[r²SCAN] β-SnLi2O3: vibrational free energy (50 K) = 65 meV/atom, vibrational free energy (100 K) = 64 meV/atom, vibrational free energy (200 K) = 56 meV/atom, vibrational free energy (298 K) = 40 meV/atom, vibrational free energy (600 K) = -43 meV/atom, vibrational free energy (1000 K) = -210 meV/atom
[r2SCAN + SOC] monoclinic PdSe2, conduction electrons (remark: The undoped crystal's own electrons and holes change the coefficient by 10 μV/K or more up to 10¹⁹ per cm³ at 300 K, up to 10²⁰ at 600 K and up to 10²⁰ at 900 K, and the second set's often at heavier doping and lower temperature too. Those values hang on the gap, and on giving electrons and holes the same relaxation time. r2SCAN usually makes a gap too narrow. HSE06 gives these bands a gap of 0.71 eV): Seebeck coefficient at 900 K (doping 1e+18 per cm³) = -70 μV/K, Seebeck coefficient at 900 K (doping 1e+19 per cm³) = -77 μV/K, Seebeck coefficient at 900 K (doping 1e+20 per cm³) = -124 μV/K, Seebeck coefficient at 900 K (doping 1e+21 per cm³) = -96 μV/K
[r²SCAN] thiospinel FeCo2S4, calculated at 300 K: cubic forces at classical thermal displacements percent of harmonic = 19, four phonon percent of heat carrying phonons scattering = 5, tunnelling percent of conductivity = 2
[r2SCAN + SOC] tetragonal AgYTe2 (P-421m, #113), conduction electrons (remark: The undoped crystal's own electrons and holes change the coefficient by 10 μV/K or more up to 10¹⁸ per cm³ at 900 K, and the second set's often at heavier doping and lower temperature too. Those values hang on the gap, and on giving electrons and holes the same relaxation time. r2SCAN usually makes a gap too narrow. HSE06 gives these bands a gap of 1.38 eV): Seebeck coefficient at 600 K (doping 1e+18 per cm³) = -598 μV/K, Seebeck coefficient at 600 K (doping 1e+19 per cm³) = -403 μV/K, Seebeck coefficient at 600 K (doping 1e+20 per cm³) = -228 μV/K, Seebeck coefficient at 600 K (doping 1e+21 per cm³) = -105 μV/K
[r²SCAN] AgInW2O8 (P2/c): strongest Raman line = 947 cm-1, strongest Raman line percent of area = 42, strongest Raman line efficiency = 2400 ×10⁻⁹ per cm per sr, total Raman efficiency = 5700 ×10⁻⁹ per cm per sr, mean electronic permittivity = 4.98
[r2SCAN + SOC] tetragonal Ag2SiP2 (I-42d, #122), conduction electrons (remark: The undoped crystal's own electrons and holes change the coefficient by 10 μV/K or more up to 10¹⁸ per cm³ at 600 K and up to 10¹⁹ at 900 K, and the second set's often at heavier doping and lower temperature too. Those values hang on the gap, and on giving electrons and holes the same relaxation time. r2SCAN usually makes a gap too narrow. HSE06 gives these bands a gap of 0.62 eV): Seebeck coefficient at 600 K (doping 1e+18 per cm³) = -324 μV/K, Seebeck coefficient at 600 K (doping 1e+19 per cm³) = -234 μV/K, Seebeck coefficient at 600 K (doping 1e+20 per cm³) = -74 μV/K
[r²SCAN] tetragonal La2CaS4 (I-42d, #122), calculated at 300 K: lattice thermal conductivity (a) = 1.7 W/(m K), lattice thermal conductivity (b) = 1.7 W/(m K), lattice thermal conductivity (c) = 1.6 W/(m K) [measured: La2CaS4 (I-43d): thermal conductivity 1.7 W/(m K); La2CaS4 (cubic Th3P4 type, I-43d): thermal conductivity 1.68 W/(m K) (ceramic)]
[r2SCAN + SOC] orthorhombic RhInO3 (Pnma, #62), hole carriers (remark: The undoped crystal's own electrons and holes change the coefficient by 10 μV/K or more up to 10¹⁹ per cm³ at 900 K, and the second set's often at heavier doping and lower temperature too. Those values, of which some even have their sign reversed, hang on the gap, and on giving electrons and holes the same relaxation time. r2SCAN usually makes a gap too narrow. HSE06 gives these bands a gap of 2.17 eV): highest power factor over relaxation time (300 K) = 22 ×10¹⁰ W/(m K² s), highest power factor over relaxation time (600 K) = 38 ×10¹⁰ W/(m K² s), highest power factor over relaxation time (900 K) = 44 ×10¹⁰ W/(m K² s)
[HSE06 + SOC] orthorhombic SiAs2, hole carriers: highest power factor over relaxation time (with a coefficient of at least 100 microvolt per K, 300 K) = 4.3 ×10¹⁰ W/(m K² s)
[r²SCAN] monoclinic Nb2Ca2O7: static permittivity = 35.9 [measured: static permittivity 45 (monoclinic, constant strain, 33 component)]
[r2SCAN+U] triclinic SrNi2P2O8 (P-1, #2): volume = 11.6 Å³ per atom [measured: volume 11.50 Å³/atom (diffraction)]
[r²SCAN] B33 NiTi (Cmcm, #63): mean phonon frequency (Ti) = 213 cm-1, mean phonon frequency (Ni) = 178 cm-1
[r²SCAN] orthorhombic Cs3IO5 (Cmcm, #63) (remark: without LO-TO splitting): top optical phonon = 740 cm⁻¹
[r2SCAN+rVV10] paraelectric SbSI: volume = 30.1 Å³ per atom [measured: volume 29.73 Å³/atom (diffraction)]
[r²SCAN] Ag3Sc3HfS8 (C2/m) (remark: has imaginary modes): most imaginary phonon frequency = -42 cm-1, highest phonon frequency = 370 cm-1, highest longitudinal phonon frequency at gamma = 370 cm-1
[r²SCAN] orthorhombic GaZn2O2N (Cmc21, #36): rms displacement at 298 K (Zn, a) = 0.078 Å, rms displacement at 298 K (Zn, b) = 0.079 Å, rms displacement at 298 K (Zn, c) = 0.082 Å, rms displacement at 298 K (Ga, a) = 0.070 Å, rms displacement at 298 K (Ga, b) = 0.067 Å, rms displacement at 298 K (Ga, c) = 0.066 Å
[r²SCAN] trigonal SrGeTeO6 (P312, #149), calculated at 600 K: median speed (heat carriers along the best direction) = 2.5 km/s, median lifetime (heat carriers along the best direction) = 5.3 ps
[r²SCAN] AgCuO2 (C2/m): energy of formation = -0.48 eV per atom
[HSE06 + SOC] orthorhombic Ru3La2Ge5 (Ibam, #72), conduction electrons: Seebeck coefficient at 300 K (doping 1e+18 per cm³) = 21 μV/K, Seebeck coefficient at 300 K (doping 1e+19 per cm³) = 20 μV/K, Seebeck coefficient at 300 K (doping 1e+20 per cm³) = 0 μV/K, Seebeck coefficient at 300 K (doping 1e+21 per cm³) = -21 μV/K
[r2SCAN+U] triclinic TiFeBi2O6 (P1, #1), calculated at 300 K: median free path (heat carriers) = 21 nm, median speed (heat carriers) = 2.1 km/s, median lifetime (heat carriers) = 8.3 ps
[r2SCAN + SOC] orthorhombic Zn2BaO3 (Immm, #71), hole carriers: highest power factor over relaxation time (300 K) = 17 ×10¹⁰ W/(m K² s), highest power factor over relaxation time (600 K) = 34 ×10¹⁰ W/(m K² s), highest power factor over relaxation time (900 K) = 54 ×10¹⁰ W/(m K² s)
[r2SCAN+U] rutile CoF2, calculated at 600 K: lattice thermal conductivity = 4.7 W/(m K), isotopically pure lattice thermal conductivity = 4.7 W/(m K), lattice thermal conductivity in 100 nm grains = 4.2 W/(m K), lattice thermal diffusivity = 1.4 mm²/s, isochoric heat capacity = 3.40 MJ/(m³ K), heat capacity weighted anharmonic linewidth percent of frequency = 5.8
[r²SCAN] Ba2InNbO6 (Fm-3m): electronic permittivity = 4.53, ionic permittivity = 24.5, refractive index = 2.13, birefringence = 0.000, reflectance below the gap = 0.130, electronic polarisability = 18.5 Å³ per formula unit
[r²SCAN] orthorhombic Ca3SiO (Imma, #74): energy of formation = -1.64 eV per atom
[r²SCAN] trigonal Ca2MgC3O9 (P31c, #159): rms displacement at 298 K (O, c) = 0.130 Å, rms displacement at 298 K (O, perpendicular to c) = 0.104 Å
[r2SCAN+rVV10] tetragonal Eu4As2O (I4/mmm, #139): mean on site force constant (Eu) = 80 N/m, mean on site force constant (As) = 68 N/m, mean on site force constant (O) = 109 N/m
[r2SCAN+rVV10] monoclinic Ca2SrBaTe4 (P2/m, #10): mean on site force constant (Ba) = 75 N/m, mean on site force constant (Sr) = 59 N/m, mean on site force constant (Ca) = 57 N/m, mean on site force constant (Te) = 67 N/m
[HSE06 + SOC] monoclinic BiLaBa2O6 (C2/m, #12), conduction electrons: Seebeck coefficient at 300 K (doping 1e+18 per cm³) = -393 μV/K, Seebeck coefficient at 300 K (doping 1e+19 per cm³) = -204 μV/K, Seebeck coefficient at 300 K (doping 1e+20 per cm³) = -82 μV/K, Seebeck coefficient at 300 K (doping 1e+21 per cm³) = -33 μV/K
[r²SCAN] monoclinic Ir2SrBa3O9 (C2/c, #15): nearest neighbours (Ir–O) = 1.91 Å, nearest neighbours (Sr–O) = 2.36 Å, nearest neighbours (Ba–O) = 2.69 Å
[PBEsol + SOC] orthorhombic Ta3B4 (Immm, #71): resistivity rise at 300 K = 0.44 % per K, resistivity at 77 K = 1.1 μΩ cm, resistivity of 8nm wire along best of three axes at 300 K = 20 μΩ cm, current weighted mean free path at 300 K = 11 nm, Drude lifetime at 300 K = 14 fs, electronic thermal conductivity by Wiedemann Franz at 300 K = 69 W/(m K)
[r2SCAN + SOC] orthorhombic MgB2C2 (Cmce, #64), conduction electrons (remark: The undoped crystal's own electrons and holes change the coefficient by 10 μV/K or more up to 10¹⁸ per cm³ at 900 K, and the second set's often at heavier doping and lower temperature too. Those values hang on the gap, and on giving electrons and holes the same relaxation time. r2SCAN usually makes a gap too narrow. HSE06 gives these bands a gap of 1.85 eV): Seebeck coefficient at 600 K (doping 1e+18 per cm³) = -664 μV/K, Seebeck coefficient at 600 K (doping 1e+19 per cm³) = -467 μV/K, Seebeck coefficient at 600 K (doping 1e+20 per cm³) = -277 μV/K, Seebeck coefficient at 600 K (doping 1e+21 per cm³) = -129 μV/K
[HSE06 + SOC] rhombohedral BiAgS2 (R-3m, #166): undoped conductivity over relaxation time (a, 600 K) = 0.026 ×10¹⁸ per Ω m s, undoped conductivity over relaxation time (a, 900 K) = 0.42 ×10¹⁸ per Ω m s, undoped conductivity over relaxation time (c, 600 K) = 0.010 ×10¹⁸ per Ω m s, undoped conductivity over relaxation time (c, 900 K) = 0.17 ×10¹⁸ per Ω m s